DFT results

Q: What does DFT (r2SCAN) give for the (110) europium sulfide surface in Fm-3m (slab thickness = 12.1 Å)?
A: The total magnetic moment per atom is 3.50 μB/atom.

Q: What does DFT (PBE) give for the (100) YTiSi surface in P4/nmm (slab thickness = 6.1 Å) (remark: doubtful)?
A: The total magnetic moment per atom is 0.24 μB/atom.

Q: What does vdW-DF2 give for the (100) Cu2Sb-type manganese aluminum germanide surface (slab thickness = 9.7 Å)?
A: The total magnetic moment per atom is 0.77 μB/atom.

Task: estimate the DFT (PBEsol) result for L10 NiFe in P4/mmm.
Answer: total magnetic moment per atom 1.58 μB/atom
In the lab, Fe0.5Ni0.5 (alloy, Fm-3m) shows a saturation moment per atom of 1.69 μB (experimental value quoted from Swartzendruber et al.).

Q: What does DFT (r2SCAN) give for a (110)-oriented film of CoFe (around 12 angstroms thick, outermost iron swapped out for manganese)?
A: The total magnetic moment per atom is 2.49 μB/atom.

Task: estimate the DFT (PBE) result for the (010) RuMnO4 surface in Cmmm (slab thickness = 6.4 Å) (remark: doubtful).
Answer: total magnetic moment per atom 0.20 μB/atom

Task: estimate the DFT-LDA result for cubic spinel CuRh2O4.
Answer: total magnetic moment per atom 0.06 μB/atom

Q: What does DFT (r2SCAN) give for Li6VBr2Cl6 in Fm-3m?
A: The total magnetic moment per atom is 0.20 μB/atom.

Q: What does DFT (PBEsol) give for CoNiAl2 in P4/mmm?
A: The total magnetic moment per atom is 0.13 μB/atom.

Task: estimate the revPBE result for the (110) VPtSi surface in F-43m (slab thickness = 10.2 Å) (remark: doubtful).
Answer: total magnetic moment per atom 0.19 μB/atom

Q: What does r²SCAN+rVV10 give for Co3Ge2 in P-6m2?
A: The total magnetic moment per atom is 0.54 μB/atom.

Q: What does DFT (PBE) give for Fe4Pt4Ni3Pd in P1?
A: The total magnetic moment per atom is 1.29 μB/atom.